First-principles data

Q: What does HSE03 give for Cd2PCl (P3m1)?
A: The theoretical bandgap energy is 0.00 eV.

Q: What does DFT (r2SCAN) give for CaMgF4 (Pmmn) (remark: doubtful: it includes the strain energy of another functional's geometry)?
A: The formation energy per atom is -3.94 eV per atom.

Q: What does DFT (r2SCAN) give for the (010) surface of TiVO4 (Cmmm) (6.6 Å film)?
A: The total magnetic moment per atom is 0.17 μ_B/atom.

Task: estimate the DFT (LDA) result for the neutral vacancy (VGe) in simple cubic germanium (32-atom cell, from the pure elements) (remark: doubtful).
Answer: formation enthalpy 0.67 eV
Experiment gives Ge (Fd-3m) a vacancy formation energy of 192.9 kJ/mol.

Q: What does DFT (PBEsol) give for a (0001) slab of ilmenite magnesium metastannate (9.4 Å film)?
A: The surface energy σ is 0.98 J m⁻².

Q: What does DFT (r2SCAN) give for the (100) surface of BaZnPF (P4/nmm) (6.3 Å film)?
A: The theoretical bandgap energy is 1.04 eV.

Task: estimate the MACE-MPA-0 (machine-learned potential) result for a (010) slab of niobia (Nb2O5) (Pmmn) (19.5 Å film).
Answer: surface energy σ 0.69 J m⁻²

Task: estimate the LAK result for a sheet of palladium selenite (PdSeO3) (P21/m) (1 layer) (remark: doubtful: it includes the strain energy of another functional's geometry).
Answer: energy of cleavage 0.29 J m⁻²

Task: estimate the AM05 result for Bi2P2S3 (C2/m) (remark: doubtful: the cells may differ in a second way, such as a distortion that only some of them made, so their differences needn't come from the stated change).
Answer: V/N 21.7 A^3/atom

Task: estimate the DFT (PBE) result for a sheet of MoSSe (P-3m1) (1 layer) (remark: doubtful).
Answer: conduction band minimum below the vacuum level 4.44 eV

Q: What does HSE03 give for a (100) slab of Al6P3As2Sb (C2) (12.0 Å film)?
A: The conduction band minimum below the vacuum level is 4.30 eV.

Task: estimate the PBE0@PBE result for a (110) slab of ordered RbCl0.5Br0.5 (P4/mmm) (11.6 Å film).
Answer: theoretical bandgap energy 5.77 eV

Task: estimate the PET-MAD-S 1.6+D3(BJ) (machine-learned potential) result for Cd2Zn2SiGeS8 (C2/m).
Answer: G_VRH 26.54 GPa, polycrystalline Young's modulus (Hill) 72.00 GPa, highest Gamma-point phonon wavenumber of the calculated cell 428.0 cm⁻¹, excess enthalpy over a mechanical mixture of Imma CdZnGeS4 and Imma CdZnSiS4 -0.042 meV per atom, Poisson's ratio (Voigt–Reuss–Hill average) 0.356 and longitudinal wave speed cL in a polycrystal 5.236 km/s

Task: estimate the DFT (PBEsol) result for the (010) surface of FeB-type HfSi (Pnma) (3.8 Å film).
Answer: surface energy σ 2.17 J m⁻²

Q: What does DFT (PBEsol) give for a (11-20) slab of PdNiSi4 (R-3m) (3.9 Å film)?
A: The mean nearest-neighbour (NN) spacing is 2.356 Å, the geometric slab thickness excluding atomic radii is 2.249 Å and the shortest nearest-neighbor distance is 2.286 Å.

Task: estimate the DFT (r2SCAN) result for cubic perovskite calcium ruthenium trioxide.
Answer: V/N 11.8 A^3/atom
In the lab, CaRuO3 (Pnma) shows a volume of 11.29 Å³/atom (diffraction).